With r2SCAN+D3(BJ), we obtain for a Sb substitutional on Si in tetragonal SiO2 (I4/mcm, #140) (site fraction 1/8) a net spin moment of the cell of 1 μB and a largest spin moment on one atom of 0.283 μB.

With DFT-PBE, we obtain for a free-standing 2D crystal of ordered GaSe0.5S0.5 (remark: doubtful) an electron affinity of 3.9 eV.

Calculations on Sb substituting for Ge (site 1 of 2) in SnGeTe2 (R3m) (1 in 8) with LAK (remark: doubtful: it includes the strain energy of another functional's geometry) yield a substitution energy of 0.6 eV.

With PET-OMat-S (machine-learned potential), we obtain for the (110) B2 FeCo surface (Pm-3m, #221) (slab thickness = 8.0 Å) a surface energy of 2.3 J/m2.

Calculations on the (11-20) 2H-InCuO2 surface (slab thickness = 6.7 Å) with r2SCAN+rVV10 yield a surface energy of 1.2 J/m2.

With RPBE, we obtain for the (001) monoclinic ZnP2O6 surface (C2/c, #15) (slab thickness = 7.1 Å) an ionization potential of 6.4 eV.

With DFT-PBEsol, we obtain for the neutral Si vacancy (site 6 of 7) in triclinic CSi7 (P1, #1) ((001) biaxial strain ε = -0.75% (indexed on the ordered structure), 32-atom cell, C-rich limit) a formation energy of 2.4 eV.

Calculations on a sheet of TaMoTe2Se2 with PBEsol+SOC (remark: doubtful) yield a density of states within about 0.4 eV of the Fermi level of 0.528 states/eV per atom.

With DFT (r2SCAN), we obtain for WMoN2 (Imm2) (remark: doubtful: it includes the strain energy of another functional's geometry) a formation energy of -0.3 eV/atom.

With DFT-PBEsol, we obtain for the (11-20) rhombohedral Si2CGe surface (R3m, #160) (slab thickness = 8.5 Å) a surface energy of 0.6 J/m2.

With WC, we obtain for the (0001) hexagonal GaCo3 surface (P6_3/mmc, #194) (slab thickness = 8.1 Å) (remark: doubtful: it includes the strain energy of another functional's geometry) a surface energy of 2.1 J/m2.

Calculations on the (111) surface of L12 PdCu3 (Pm-3m) (8.6 Å film) with PW91 yield a density of states within about 0.2 eV of the Fermi level of 0.321 states/eV per atom.

With DFT-PBEsol, we obtain for Li6AsPO8 (Pm) an electron effective mass of 0.75 m_e.

Calculations on the (11-20) rhombohedral CoRu3Mo3 surface (R3m, #160) (slab thickness = 6.7 Å) with DFT-PBEsol yield a work function of 4.3 eV.

With DFT (r2SCAN), we obtain for Ta substituting for Zr in cubic CoZrF6 (Fm-3m) (1 in 4) (remark: doubtful: the cells may be in different spin or electronic states, so their differences needn't come from the stated change) a substitution energy of 1.8 eV.

Calculations on rhombohedral TiCs2Cl3Br3 (R3m, #160) with PET-OMat-S (machine-learned potential) yield a bulk modulus of 8 GPa.

With MACE-MPA-0 (machine-learned potential), we obtain for rhombohedral MnW3 (R-3m, #166) a volume of 15 Å³/atom.

Calculations on V2O2ClBr (Pmm2) with PBE+D3(BJ) yield a magnetic moment of 0.7 μB/atom.

Calculations on the (11-20) trigonal ordered Ga0.5Al0.5N surface (P3m1, #156) (slab thickness = 4.7 Å) with PET-OMat-S (machine-learned potential) yield a surface energy of 2.0 J/m2.

Calculations on the (010) orthorhombic VPb2YO6 surface (Amm2, #38) (slab thickness = 6.2 Å) with DFT-PBEsol yield a surface energy of 0.6 J/m2.

With DFT-PBEsol, we obtain for rhombohedral LuCsS2 (R-3m, #166) an elastic constant C44 of 28.99 GPa, a Poisson's ratio (Hill average) of 0.240, a longitudinal speed of sound in a polycrystal of 3.885 km/s, a transverse speed of sound in a polycrystal of 2.271 km/s and an elastic Debye temperature of 250.8 K.

Calculations on cubic MoMnBa2O6 (Fm-3m, #225) with DFT-PBEsol (remark: doubtful: the moment doesn't fit the electron count, so bands are partly filled on this k-mesh) yield a largest spin moment on one atom of 3.544 μB. Experimentally, MoMnBa2O6 (Fm-3m) has an ordered moment of 3.87 μB (for Mn, in a non-collinear model, at 1.5 K, by neutron diffraction, on a powder).

Calculations on the neutral Se vacancy (site 2 of 2) in trigonal Bi3Te2Se (P3m1, #156) (simulation box of 36 atoms) with DFT (LDA) yield a calculated gap between filled and empty levels of 0.148 eV.

Calculations on the (0001) rhombohedral ordered Sn0.5Ge0.5 surface (R-3m, #166) (14.4-Å-thick slab passivated with hydrogen) with DFT-PBEsol (remark: doubtful) yield a density of states within about 0.2 eV of the Fermi level of 0.030 states/eV per atom.